Nd2Tc2O7 (Fd-3m); r²SCAN; density ρ 6.94 g/cm³; formation energy ΔE$_{cp}$ relative to the most competing phases -55 meV atom⁻¹
Be1 Se4 Zn3 (P-43m), (110) surface plane; r2SCAN+rVV10; χ (semilocal DFT) 3.42 eV; E$_{vac}$ − E$_{VBM}$ (semilocal DFT) 6.01 eV
Ruddlesden-Popper barium orthoplumbate (I4/mmm); r2SCAN+rVV10; volume 17.5 Å³ per atom; vs experiment: volume = 17.44 Å³/atom (diffraction)
Ge1 Mn3 Ti2 (P6$_{3}$/mmc), (11-20) surface plane; r²SCAN; vacuum work function 3.96 eV